- Zr$_8$C$_3$N$_4$ in R-3m, no. 166: linear response in r²SCAN electron-phonon coupling constant λ 0.296
- In$_4$TiLi$_3$ in P4/mmm, no. 123: linear response in r²SCAN electron-phonon coupling constant λ 0.53
- Sc$_6$SiSe$_5$ in C2/m, no. 12: linear response in r²SCAN electron-phonon coupling constant λ 0.30
- Cd$_4$AuAg$_5$ in P-1, no. 2: linear response in r²SCAN electron-phonon coupling constant λ 0.30
- ZnBa in Pm-3m, no. 221: linear response in r²SCAN electron-phonon coupling constant λ 0.57
- TiNb3C4 in Cmmm: linear response in r²SCAN electron-phonon coupling constant λ 0.77
- InRhSm$_4$ in F-43m, no. 216: linear response in PBEsol electron-phonon coupling constant λ 0.46
- NbRhSi in Pnma: linear response in r²SCAN electron-phonon coupling constant λ 0.139
- rocksalt InAs: linear response in r²SCAN electron-phonon coupling constant λ 1.12
- Pd$_4$Ca$_3$Ge$_4$ in Immm, no. 71: linear response in r²SCAN electron-phonon coupling constant λ 0.45
- rocksalt ScS in Fm-3m, no. 225, spin-orbit: if heavy: linear response in r²SCAN electron-phonon coupling constant λ 0.87 [expt.: electron–phonon coupling constant 0.61 (rocksalt, ceramic, by McMillan's formula, specific heat with McMillan formula)]
- In$_3$Ag$_2$Mg in P-4m2, no. 115, spin-orbit: if heavy: linear response in r²SCAN electron-phonon coupling constant λ 0.42
- Ho3N2Se in P63/mmc: linear response in r²SCAN electron-phonon coupling constant λ 0.25
- Tb$_4$Se$_5$ in I4/m, no. 87: linear response in r²SCAN electron-phonon coupling constant λ 0.37
- Ho$_7$S$_8$ in Fm-3m, no. 225: linear response in r²SCAN electron-phonon coupling constant λ 0.41
- Y5ZrN4 in C2/m: linear response in r²SCAN electron-phonon coupling constant λ 0.33
- Al$_2$Ti$_4$CO in P-3m1, no. 164: linear response in r²SCAN electron-phonon coupling constant λ 0.36
- NiW$_3$B$_3$ in Cmcm, no. 63: linear response in r²SCAN electron-phonon coupling constant λ 0.33
- Ti5O in C2/c: linear response in r²SCAN electron-phonon coupling constant λ 0.48
- Al$_5$Ni$_2$La in Immm, no. 71: linear response in r²SCAN electron-phonon coupling constant λ 0.25
- Pd$_5$P$_2$ in C2/c, no. 15: linear response in r²SCAN electron-phonon coupling constant λ 0.502
- Heusler InPd$_2$Sc in Fm-3m, no. 225: linear response in r²SCAN electron-phonon coupling constant λ 0.45
- MAX-phase GaTi$_2$N: linear response in PBEsol electron-phonon coupling constant λ 0.26
- ZnNaGe in Imm2, no. 44: linear response in PBEsol electron-phonon coupling constant λ 0.75
- Ti$_2$CaN$_3$ in P-3m1, no. 164, spin-orbit: if heavy: linear response in r²SCAN electron-phonon coupling constant λ 0.79
- In2S in P-3m1: linear response in PBEsol electron-phonon coupling constant λ 0.98
- Ho3S4 in Cmmm: linear response in r²SCAN electron-phonon coupling constant λ 0.26
- NbMgSc in P4/nmm, no. 129, spin-orbit: if heavy: linear response in r²SCAN electron-phonon coupling constant λ 0.48
- OsScB$_2$ in Pnma, no. 62: linear response in r²SCAN electron-phonon coupling constant λ 0.54
- AlZnYGe$_2$ in P3m1, no. 156: linear response in r²SCAN electron-phonon coupling constant λ 0.22
- Mg$_6$Ca$_6$Ba in Immm, no. 71: linear response in PBEsol electron-phonon coupling constant λ 0.34
- Na3BaGe3 in C2/m, spin-orbit: if heavy: linear response in r²SCAN electron-phonon coupling constant λ 0.254